DFT results

| Crystal | Symmetry | System | Functional | Remark | Work function [eV] | experiment |
|---|---|---|---|---|---|---|
| Al₂Cu₂Pt | - | (001)-oriented slab, t_film ≈ 13 Å, surface ∥ parent {110}_tet, Ni replacing the outermost Cu | PBE+rVV10L | - | 4.28 | - |
| ZrTiSi2 | Pmc21 | (010) surface, 15.5 Å film | RPBE | - | 3.63 | - |
| bcc indium | - | (111) surface plane, 6.6 Å thick layer | LDA | - | 4.09 | In (tetragonal, In type, I4/mmm): work function = 4.08 eV |
| GeBi2Te4 | R3m | sheet, 2 layers | rev-vdW-DF2 | doubtful | 4.46 | - |
| SrZn2Si2 | Imm2 | (010) surface, 6.6 Å film | LDA | - | 4.00 | - |
| ZnSnSb2 | I-42d | (110) surface, 6.7 Å film | PBE+D3 | - | 4.52 | - |
| Zr2Ti2NbN5 | C2/m | (100) surface, 18.2 Å film | PW91 | - | 3.72 | - |
| CuAl | P-6m2 | (11-20) surface plane, 4.1 Å thick layer | r2SCAN | - | 4.45 | - |
| NiCoSi₄ | P4/mmm | (101) surface plane, 9.2 Å thick layer | PBE | - | 5.01 | - |
| orthorhombic MnP | Pnma | (001) surface, 5.9 Å film | PBEsol | - | 5.09 | - |
| TaTiO₄ | I4₁md | (110) surface plane, 7.1 Å thick layer | PBE | - | 4.38 | - |
| NiRu | R-3m | (10-10) surface plane, 5.3 Å thick layer | PBE | - | 4.73 | - |
| As | - | Ge substituting for As in a sheet, 1 in 32 | PBEsol | doubtful | 4.27 | - |
| CoPd | Pmmn | (100) surface, 6.6 Å film | optB88-vdW | - | 4.42 | - |
| TaSiC₂ | P6₃mc | (11-20) surface plane, 8.0 Å thick layer | RPBE | - | 3.84 | - |
| TiHfN | Cmmm | (010) surface plane, 14.9 Å thick layer | r²SCAN+rVV10 | - | 3.68 | - |
| cobalt | - | (111)-oriented slab, ~10 Å thick, outermost Co replaced by Fe | vdW-DF | - | 4.86 | - |
| iron(II) selenide | P4/nmm | two-dimensional crystal, 3-layer-thick film | PBEsol | doubtful | 4.40 | FeSe (P4/nmm): work function = 5.05 eV (on the (001) face, by laser photoemission, on a cleaved crystal) |
| MnYAs₂ | P4/nmm | (100) surface plane, 5.8 Å thick layer | r2SCAN | doubtful | 3.90 | - |
| IrPd | R-3m | (10-11) surface plane, 7.1 Å thick layer | r²SCAN+SOC | - | 5.08 | - |
| Au₂Ti | I4/mmm | (110) surface plane, 9.7 Å thick layer | LDA | - | 5.02 | - |
| L10-ordered GaMn | - | (110) surface plane, 11.5 Å thick layer | r2SCAN | - | 4.50 | - |
| palladium | - | (10-10)-oriented slab, ~9 Å thick, outermost Pd replaced by Ni | PBEsol | - | 4.97 | - |
| graphite (C) | P63/mmc | sheet, 1 layer | r2SCAN | doubtful | 4.30 | C (graphene, P63/mmc): work function = 4.5 eV (monolayer, UPS) |
| Cu₂Co | I4/mmm | (001) surface plane, 11.0 Å thick layer | PBEsol | - | 4.71 | - |
| PtNiSi2 | Pmc21 | (010) surface, 11.6 Å film | PBEsol | - | 4.78 | - |
| SnPtCdLi | F-43m | (110) surface plane, 4.6 Å thick layer | PBEsol | - | 4.20 | - |
| ordered Hf₀.₅Ti₀.₅N | Pmmn | (010) surface plane, 4.4 Å thick layer | r2SCAN | - | 2.69 | - |
| Cu₃Se₂ | P-42₁m | (100) surface plane, 9.4 Å thick layer | vdW-DF-C09 | - | 5.59 | - |
| TiVO4 | Cmmm | (010) surface, 13.1 Å film | PBE | - | 5.38 | - |
| MnP-type platinum silicide | - | (001) surface plane, 11.9 Å thick layer | PBEsol | - | 4.77 | PtSi (Pnma): work function = 5.4 eV (approximate mid-value of reported values) |
| Al₅Mn₂ | P4/mbm | (100) surface plane, 4.4 Å thick layer | PBE | - | 4.14 | - |